Task: estimate the SevenNet-0 (machine-learned potential) result for AlPbP in R3m.
Answer: bulk modulus 53 GPa

Task: estimate the r2SCAN result for chalcopyrite copper indium sulfide (-1% (100) biaxial strain).
Answer: volume 21.1 Å³ per atom
Experiment gives unstrained CuInS2 (I-42d) a volume of 21.22 Å³/atom (diffraction).

Q: What does r2SCAN give for CsRbNaAlH₆ in F4̄3m, No. 216 (-1% (001) biaxial strain)?
A: The volume is 14.9 Å³ per atom.

Q: What does PBEsol give for NaHBrI in Pm, No. 6?
A: The lowest optical phonon at the zone centre (negative if imaginary) is 40.00 cm⁻¹, the mean electronic relative permittivity is 3.271 and the long-wavelength refractive index (mean over directions) is 1.809.

Task: estimate the HSE06+BSE result for gallium vanadate in Cmcm, No. 63.
Answer: binding energy of the lowest direct exciton 1.114 eV, energy of the lowest bright exciton 3.756 eV and refractive index at 589 nm with excitons 2.141

Task: estimate the PBEsol result for TaPd₂ in Immm, No. 71.
Answer: resistivity at 300 K 13.6 μΩ cm

Task: estimate the PBEsol result for V2Ru3 in I4/mmm.
Answer: bulk modulus 267 GPa

Q: What does r2SCAN give for β-magnesium pyrovanadate (+1.6% [100] uniaxial strain)?
A: The static permittivity is 12.0.
When unstrained Mg2V2O7 (P-1) is measured, the static permittivity is 10.5 (polycrystal, microwave dielectric measurement).